| Crystal | Symmetry | System | Theory | Remark | Mean electron mass [m_e] | measured |
|---|---|---|---|---|---|---|
| AlC4Cs2O12Sc | P-1, #2 | - | GGA-PBEsol | - | 1.71 | - |
| Ca2CrNbO6 | C2/m | - | r2SCAN meta-GGA | - | 0.76 | - |
| Lu2SSe2 | Immm, #71 | uniaxial strain ε = +2% along [001] | AM05 | - | 0.36 | - |
| C6F8O4 | P-1 | at 3 GPa | rVV10 | doubtful | 5.02 | - |
| Bi4Cs4HgRb4Zn | C2/m, #12 | - | HSE06 hybrid DFT | - | 0.24 | - |
| GaInS3 | Cmc2_1, #36 | (010) in-plane biaxial strain of -2.4% | r2SCAN+D3(BJ) | - | 0.27 | - |
| Cu2MgTe4Ti | I-4, #82 | - | HSE06 hybrid DFT | doubtful | 0.69 | - |
| CsPZn | P-6m2, #187 | uniaxial strain ∥ [1-100]: -2.4%, transverse dimensions constant | r2SCAN meta-GGA | doubtful | 0.57 | - |
| C20H8S2 | P21/c | - | r2SCAN+D3(BJ)-ATM | doubtful: the result may have an error that comes from the set-up or the analysis | 9.10 | - |
| GaInO4Zn | R3m, #160 | (10-10) in-plane biaxial strain of +1.5% | mBJ | - | 0.32 | unstrained GaInO4Zn (R-3m): electron mass 0.2 m_e (Seebeck coefficient against carrier density) |
| brookite TiO2 | Pbca | +0.75% uniaxial strain along [100] | GFN1-xTB (tight binding) | doubtful | 2.82 | unstrained TiO2 (anatase, I41/amd): electron mass 1 m_e (single crystal) |
| CaSbTe3 | R-3, #148 | - | TASK | - | 0.59 | - |
| CaNbO6V | Cm, #8 | +3% [010]/[100] shear strain | WC | doubtful | 2.49 | - |
| Al4GeSnTe2 | I-4, #82 | uniaxial strain ε = -1.2% along [110] | HSE06 hybrid DFT | - | 0.21 | - |
| CaSnI4 | C2/m | - | HSE06 hybrid DFT | - | 0.40 | - |
| C14H22CuN4 | P-1, #2 | at 0.5 gigapascals | SOGGA11 | doubtful | 7.92 | - |
| Br4PbRb2 | C2/m, #12 | - | r2SCAN meta-GGA | doubtful | 0.65 | - |
| Cl3OP | Pmn2_1, #31 | - | r2SCAN+D4 | - | 1.51 | - |
| NaSrHgBi | F-43m | -4.5% biaxial strain in the (001) plane | HSE03 | - | 0.24 | - |
| GaSe2Te2TlZn | C2, #5 | - | HSE06 hybrid DFT | - | 0.19 | - |
| C4H8N2O2Se | P-1, #2 | uniaxial strain ε = -1.5% along [010] | r2SCAN+rVV10 | doubtful | 3.86 | - |
| NbO16Sc4Ta3 | C2, #5 | - | r2SCAN meta-GGA | - | 2.55 | - |
| Pb4S13Sb6 | P1, #1 | at 1 gigapascals | r2SCAN+rVV10 | - | 0.33 | - |
| BiO6SbSr2 | R-3, #148 | at 12 gigapascals | PBEsol+D3 | - | 0.50 | - |
| CdMg2S4Zn | Cm, #8 | at 3 gigapascals | r2SCAN meta-GGA | - | 0.22 | - |
| C4HfSiZr2 | P3m1, #156 | at 2.5 gigapascals | HSE06 hybrid DFT | - | 0.53 | - |
| Ba2O8Si3 | C2/m, #12 | - | GGA-PBEsol | - | 0.48 | - |
| titanite-type CaGe2O5 | C2/c | at 4 GPa | MVS | - | 0.37 | - |
| Xe | Fm-3m, #225 | - | HSEsol | doubtful: the result may owe much to the strain of another method's geometry | 0.45 | - |
| Al4CO4 | Cmc2_1, #36 | - | DFT-LDA | - | 0.40 | - |
| wurtzite ZnS | P63mc | - | r2SCAN meta-GGA | - | 0.20 | electron mass 0.28 m_e (experimental value quoted from Madelung's 1992 compilation) |
| CuHfLiS4Zn | P222, #16 | uniaxial strain ε = +1% along [010] | TPSS | - | 0.51 | - |